First-principles data

Ca16Al24Cr3NbO64 (space group I-4)
functional: r2SCAN
atomic volume: 14.9 Å³/atom

CuGaSeS (space group Cc)
functional: HSE06
atomic volume: 20.5 Å³/atom

Zn<sub>2</sub>GeS<sub>4</sub> (space group I-42m)
functional: r2SCAN
atomic volume: 21.2 Å³/atom

K<sub>3</sub>BiO<sub>4</sub> (space group P-1)
functional: r2SCAN+rVV10
atomic volume: 18.5 Å³/atom
experiment: volume 18.71 Å³/atom (diffraction)